Benchmark for CdAl2S4 (I-4)

Band gap: calculated: DFT-LDA 2.89 eV; GGA-PBE 3.11 eV; HSE06@PBE 4.15 eV | experiment: 3.94 eV (optical gap, assuming a direct transition, at 85 K, from optical transmittance and reflectance, on a single crystal); 4.2 eV (tetragonal, approximate); 3.82 eV (single crystal, 295 K, transmittance and reflectance)
Volume: calculated: PET-MAD-S 1.6 (machine-learned potential) 22.74 Å³/atom; DFT-LDA 21.4 Å³/atom | experiment: 22.82 Å³/atom (diffraction)